Simulation summary

We ran Boltzmann equation in PET-OMat, on a structure that the potential relaxed and DFT didn't on CuFeRh4O8 (F-43m, cubic) (temperature: 300) and found that its directionally averaged lattice contribution to the thermal conductivity at room temperature (MLFF + BTE) is 9.40 W/m-K, its lattice thermal conductivity along the most conductive direction at room temperature from the Boltzmann transport equation with a machine-learned potential is 9.40 W/m-K, its phonon thermal conductivity κph in the direction where it is lowest, from the Boltzmann equation with an ML potential at room temperature is 9.40 W/m-K, its max/min LTC anisotropy at room temperature (MLIP-BTE) is 1.00, its orientation-averaged phonon thermal conductivity at room temperature excluding phonon-isotope scattering (BTE with MLIP force constants) is 9.44 W/m-K and its mean relative phonon linewidth at room temperature (BTE, machine-learning potential) is 1.21 %.
We ran Boltzmann equation in PET-MAD, on a structure that the potential relaxed and DFT didn't on Be2TeSe (P-4m2, tetragonal) (temperature: 300) and found that its directionally averaged lattice contribution to the thermal conductivity at room temperature (MLFF + BTE) is 37.20 W/m-K, its lattice thermal conductivity along the most conductive direction at room temperature from the Boltzmann transport equation with a machine-learned potential is 44.28 W/m-K, its phonon thermal conductivity κph in the direction where it is lowest, from the Boltzmann equation with an ML potential at room temperature is 23.04 W/m-K, its max/min LTC anisotropy at room temperature (MLIP-BTE) is 1.92, its orientation-averaged phonon thermal conductivity at room temperature excluding phonon-isotope scattering (BTE with MLIP force constants) is 52.85 W/m-K and its mean relative phonon linewidth at room temperature (BTE, machine-learning potential) is 0.31 %.
When Ag2Co2In(PO4)3 (C2/c) (temperature: 300) is calculated with Boltzmann equation in PET-OMat, on a structure that the potential relaxed and DFT didn't (remark: without scattering by spins), the directionally averaged lattice contribution to the thermal conductivity at room temperature (MLFF + BTE) is 1.12 W/m-K, the lattice thermal conductivity along the most conductive direction at room temperature from the Boltzmann transport equation with a machine-learned potential is 1.35 W/m-K, the phonon thermal conductivity κph in the direction where it is lowest, from the Boltzmann equation with an ML potential at room temperature is 0.78 W/m-K, the max/min LTC anisotropy at room temperature (MLIP-BTE) is 1.73, the orientation-averaged phonon thermal conductivity at room temperature excluding phonon-isotope scattering (BTE with MLIP force constants) is 1.12 W/m-K and the κ_lat (a axis, 300 K, MLIP-BTE) is 1.30 W/m-K.
We ran Boltzmann equation in PET-MAD, on a structure that the potential relaxed and DFT didn't on Ag2InGaTe4 (I-42m) (temperature: 300) and found that its directionally averaged lattice contribution to the thermal conductivity at room temperature (MLFF + BTE) is 2.23 W/m-K, its lattice thermal conductivity along the most conductive direction at room temperature from the Boltzmann transport equation with a machine-learned potential is 2.34 W/m-K, its phonon thermal conductivity κph in the direction where it is lowest, from the Boltzmann equation with an ML potential at room temperature is 1.99 W/m-K, its max/min LTC anisotropy at room temperature (MLIP-BTE) is 1.18, its orientation-averaged phonon thermal conductivity at room temperature excluding phonon-isotope scattering (BTE with MLIP force constants) is 2.24 W/m-K and its mean relative phonon linewidth at room temperature (BTE, machine-learning potential) is 3.30 %.
Experimentally, SiC (F-43m) has a thermal conductivity of 4.9 W/(cm K) (β). When silicon carbide (F-43m, cubic) (temperature: 300, grain: 20) is calculated with Boltzmann equation in PET-MAD, on a structure that the potential relaxed and DFT didn't, the directionally averaged lattice contribution to the thermal conductivity at room temperature (MLFF + BTE) is 484.34 W/m-K, the lattice thermal conductivity along the most conductive direction at room temperature from the Boltzmann transport equation with a machine-learned potential is 484.34 W/m-K, the phonon thermal conductivity κph in the direction where it is lowest, from the Boltzmann equation with an ML potential at room temperature is 484.34 W/m-K, the max/min LTC anisotropy at room temperature (MLIP-BTE) is 1.00, the orientation-averaged phonon thermal conductivity at room temperature excluding phonon-isotope scattering (BTE with MLIP force constants) is 548.92 W/m-K and the mean relative phonon linewidth at room temperature (BTE, machine-learning potential) is 0.16 %.
When AgCu2Pt4B3S10 (P2221, orthorhombic) (temperature: 300) is calculated with Boltzmann equation in PET-MAD, on a structure that the potential relaxed and DFT didn't, the directionally averaged lattice contribution to the thermal conductivity at room temperature (MLFF + BTE) is 8.48 W/m-K, the lattice thermal conductivity along the most conductive direction at room temperature from the Boltzmann transport equation with a machine-learned potential is 10.85 W/m-K, the phonon thermal conductivity κph in the direction where it is lowest, from the Boltzmann equation with an ML potential at room temperature is 4.26 W/m-K, the max/min LTC anisotropy at room temperature (MLIP-BTE) is 2.55, the orientation-averaged phonon thermal conductivity at room temperature excluding phonon-isotope scattering (BTE with MLIP force constants) is 8.65 W/m-K and the mean relative phonon linewidth at room temperature (BTE, machine-learning potential) is 1.32 %.
We ran Boltzmann equation in PET-MAD, on a structure that the potential relaxed and DFT didn't on magnesium molybdate (I4132, cubic) (temperature: 300) and found that its directionally averaged lattice contribution to the thermal conductivity at room temperature (MLFF + BTE) is 1.55 W/m-K, its lattice thermal conductivity along the most conductive direction at room temperature from the Boltzmann transport equation with a machine-learned potential is 1.55 W/m-K, its phonon thermal conductivity κph in the direction where it is lowest, from the Boltzmann equation with an ML potential at room temperature is 1.55 W/m-K, its max/min LTC anisotropy at room temperature (MLIP-BTE) is 1.00, its orientation-averaged phonon thermal conductivity at room temperature excluding phonon-isotope scattering (BTE with MLIP force constants) is 1.56 W/m-K and its mean relative phonon linewidth at room temperature (BTE, machine-learning potential) is 3.84 %.
Experimentally, YPO4 (I41/amd) has a thermal conductivity of 12.02 W/(m K) (polycrystal, 98% dense, 293 K, from thermal diffusivity and specific heat). We ran Boltzmann equation in PET-MAD, on a structure that the potential relaxed and DFT didn't on YPO4 (P6222) (temperature: 300) and found that its directionally averaged lattice contribution to the thermal conductivity at room temperature (MLFF + BTE) is 3.20 W/m-K, its lattice thermal conductivity along the most conductive direction at room temperature from the Boltzmann transport equation with a machine-learned potential is 4.42 W/m-K, its phonon thermal conductivity κph in the direction where it is lowest, from the Boltzmann equation with an ML potential at room temperature is 2.60 W/m-K, its max/min LTC anisotropy at room temperature (MLIP-BTE) is 1.70, its orientation-averaged phonon thermal conductivity at room temperature excluding phonon-isotope scattering (BTE with MLIP force constants) is 3.23 W/m-K and its mean relative phonon linewidth at room temperature (BTE, machine-learning potential) is 2.19 %.
Measurements on MgGa2O4 (spinel, Fd-3m) find a thermal conductivity of 16.26 W/(m K) (single crystal, 298 K). We ran Boltzmann equation in PET-MAD, on a structure that the potential relaxed and DFT didn't on magnesium gallate (R3m, rhombohedral) (temperature: 300) and found that its directionally averaged lattice contribution to the thermal conductivity at room temperature (MLFF + BTE) is 17.51 W/m-K, its orientation-averaged phonon thermal conductivity at room temperature excluding phonon-isotope scattering (BTE with MLIP force constants) is 17.70 W/m-K, its mean relative phonon linewidth at room temperature (BTE, machine-learning potential) is 1.40 %, its proportion of lattice thermal conductivity due to interband phonon tunnelling at room temperature (Boltzmann transport, machine-learned interatomic potential) is 4.00 %, its fractional four-phonon scattering rate Γ4/Γ_tot of heat-carrying phonons at room temperature from the Boltzmann transport equation (BTE) using an ML interatomic potential is 5.0 % and its cutoff MFP giving half of the total lattice thermal conductivity at room temperature by the BTE with a machine-learned force field is 118.6 nm.
When EuTa2WS6 (R32, rhombohedral) (temperature: 300) is calculated with Boltzmann equation in PET-OMat, on a structure that the potential relaxed and DFT didn't, the directionally averaged lattice contribution to the thermal conductivity at room temperature (MLFF + BTE) is 9.23 W/m-K, the lattice thermal conductivity along the most conductive direction at room temperature from the Boltzmann transport equation with a machine-learned potential is 11.92 W/m-K, the phonon thermal conductivity κph in the direction where it is lowest, from the Boltzmann equation with an ML potential at room temperature is 3.85 W/m-K, the max/min LTC anisotropy at room temperature (MLIP-BTE) is 3.09, the orientation-averaged phonon thermal conductivity at room temperature excluding phonon-isotope scattering (BTE with MLIP force constants) is 9.47 W/m-K and the mean relative phonon linewidth at room temperature (BTE, machine-learning potential) is 0.34 %.
When MgZnS2 (P-4m2, tetragonal) (temperature: 300) is calculated with Boltzmann equation in PET-MAD, on a structure that the potential relaxed and DFT didn't, the directionally averaged lattice contribution to the thermal conductivity at room temperature (MLFF + BTE) is 21.01 W/m-K, the lattice thermal conductivity along the most conductive direction at room temperature from the Boltzmann transport equation with a machine-learned potential is 23.12 W/m-K, the phonon thermal conductivity κph in the direction where it is lowest, from the Boltzmann equation with an ML potential at room temperature is 16.80 W/m-K, the max/min LTC anisotropy at room temperature (MLIP-BTE) is 1.38, the orientation-averaged phonon thermal conductivity at room temperature excluding phonon-isotope scattering (BTE with MLIP force constants) is 22.26 W/m-K and the mean relative phonon linewidth at room temperature (BTE, machine-learning potential) is 0.82 %.
We ran Boltzmann equation in PET-MAD, on a structure that the potential relaxed and DFT didn't on BaCu2O2 (I41/amd) (temperature: 300) and found that its directionally averaged lattice contribution to the thermal conductivity at room temperature (MLFF + BTE) is 2.45 W/m-K, its lattice thermal conductivity along the most conductive direction at room temperature from the Boltzmann transport equation with a machine-learned potential is 2.74 W/m-K, its phonon thermal conductivity κph in the direction where it is lowest, from the Boltzmann equation with an ML potential at room temperature is 1.86 W/m-K, its max/min LTC anisotropy at room temperature (MLIP-BTE) is 1.47, its orientation-averaged phonon thermal conductivity at room temperature excluding phonon-isotope scattering (BTE with MLIP force constants) is 2.46 W/m-K and its mean relative phonon linewidth at room temperature (BTE, machine-learning potential) is 4.64 %.